Simulation summary

VB (Fm-3m) / LDA / volume 9 Å³/atom; vs measured: VB (Cmcm): volume = 9.16 Å³/atom (295 K, diffraction)